{"compound": "MgLa2Y", "space_group": "P4mm", "system": "+1.6% biaxial strain in the (001) plane", "method": "DFT-HSE06", "atomic volume [Å³ per atom]": 34}
{"compound": "Ca2PbSb2", "space_group": "Immm", "method": "DFT-HSE06", "calculated energy band gap [eV]": 0.0}
{"compound": "monoclinic Al1 P1 S3", "space_group": "C2/m", "method": "HSE06+D3(BJ)", "ΔE_f [eV/atom]": -0.7}
{"compound": "tetragonal Al3 As4 In2 P1", "space_group": "I-4m2", "method": "DFT-PBEsol", "orientationally averaged effective hole mass (harmonic average) [m₀]": 0.166, "polycrystalline shear modulus in the Voigt-Reuss-Hill approximation [GPa]": 34.30, "Young's modulus (Voigt–Reuss–Hill average) [GPa]": 88.08, "C11 [GPa]": 122.1, "C12 [GPa]": 31.04}
{"compound": "monoclinic Au1 Br4 K5", "space_group": "C2/m", "method": "DFT-r2SCAN", "max. Γ phonon freq. (computed cell) [cm⁻¹]": 134.7}
{"compound": "tetragonal N2 Sc1 Zr1", "space_group": "P4/mmm", "system": "-0.5% [110] uniaxial strain", "method": "PET-OMAD-S (machine-learned potential)", "energy relative to the unstrained structure [meV/atom]": 0.400, "uniaxial tensile stress (negative in compression) [GPa]": -2.316}
{"compound": "hexagonal ordered LaCl1.5I1.5", "space_group": "P-6", "method": "DD-RSH-CAM", "calculated energy band gap [eV]": 4.6}
{"compound": "monoclinic Ge3 S1 Te2", "space_group": "Cm", "method": "BEEF-vdW", "orientationally averaged effective hole mass (harmonic average) [m₀]": 0.360}
{"compound": "tetragonal Cu1 K1 O2 Rb4 Se1", "space_group": "P4/mmm", "method": "DFT-r2SCAN", "min. optical phonon freq. at Γ (imag. as negative) [cm⁻¹]": 32.75}
{"compound": "ScTiAu2", "space_group": "Pmma", "method": "SevenNet-l3i5 (machine-learned potential)", "bulk modulus B_0 [GPa]": 114}
{"compound": "rhombohedral alumina", "space_group": "R-3", "method": "rigid-ion Morse (force field)", "atomic volume [Å³ per atom]": 9, "lab value": "Al2O3 (R-3c): volume 8.49 Å³/atom (diffraction)"}
{"compound": "MnPd2Pb", "space_group": "Fm-3m", "system": "-1.2% biaxial strain in the (001) plane", "method": "DFT-HSE06", "atomic volume [Å³ per atom]": 17}
{"compound": "ZrNi5As", "space_group": "P4/mmm", "system": "on the lattice of ZrPd5As", "method": "DFT-r2SCAN", "electron-phonon resistivity at 300 K [μΩ cm]": 74}
{"compound": "orthorhombic Pb1 Sr3 Te4", "space_group": "Pmmm", "method": "PET-MAD-S 1.6 (machine-learned potential)", "bulk modulus B_0 [GPa]": 37}
{"compound": "rhombohedral Ba1 Mg1 O8 S2", "space_group": "R-3", "system": "(10-10)-plane biaxial strain: +2.4%", "method": "DFT-PBEsol", "energy relative to the unstrained structure [meV/atom]": 4.453, "half-trace of the in-plane stress tensor (compression negative) [GPa]": 2.265}
{"compound": "MnSTe", "space_group": "F-43m", "method": "PBEsol+DMFT", "max. long-lived d moment (PM state) [Bohr magnetons]": 0.322, "largest instantaneous d-shell magnetic moment [Bohr magnetons]": 2.024, "quasiparticle mass enhancement factor m*/m_b": 1.374}
{"compound": "hexagonal Ba1 Cu3 Ni2", "space_group": "P6/mmm", "method": "DFT (LDA)", "calculated energy band gap [eV]": 0.0}
{"compound": "GeBiTe3", "space_group": "P-31m", "method": "DFT (LDA)", "bulk modulus B_0 [GPa]": 29}
{"compound": "TaRu2Si", "space_group": "P4/mmm", "system": "on the lattice of WRu2Si", "method": "DFT-PBEsol", "average DOS within approximately ±0.2 eV of the Fermi level [states/eV per atom]": 0.717, "⟨v_F⟩ [10⁵ m/s]": 4.917}
{"compound": "ilmenite lithium niobate", "system": "(0001)-plane biaxial strain: +1%", "method": "DFT-PBEsol", "min. optical phonon freq. at Γ (imag. as negative) [cm⁻¹]": 166.8, "average high-frequency dielectric constant": 4.479, "zero-frequency electronic refractive index (directional average)": 2.116, "birefringence Δn (n_e − n_o)": -0.426, "lab value": "unstrained LiNbO3 (R3c): electronic permittivity 4.5 (single crystal, at 1060 nm, square of refractive index at 1.06 um), size of the birefringence 0.0898 (single crystal, at 650 nm); unstrained LiNbO3 (trigonal, R3c): refractive index 2.286 (at 633 nm)"}
{"compound": "MgC2", "space_group": "P6/mmm", "system": "on the lattice of MgB2", "method": "DFT-r2SCAN", "nearest-neighbor distance averaged over all atoms [Å]": 2.012, "mean distance d_avg of the 3 nearest atoms from the C site [Å]": 1.770}
{"compound": "TiCo2Ge", "space_group": "Fm-3m", "method": "DFT-r2SCAN", "remark": "without LO-TO splitting", "highest phonon wavenumber at q = 0 (without LO–TO splitting) [cm⁻¹]": 267}
{"compound": "rhombohedral ordered Ba0.5Ca0.5Se", "space_group": "R-3m", "method": "DFT-PBEsol", "low-frequency dielectric constant": 13}
{"compound": "orthorhombic Al1 Pt1", "space_group": "Pmmn", "method": "DFT-PBEsol", "remark": "without LO-TO splitting", "highest phonon wavenumber at q = 0 (without LO–TO splitting) [cm⁻¹]": 338}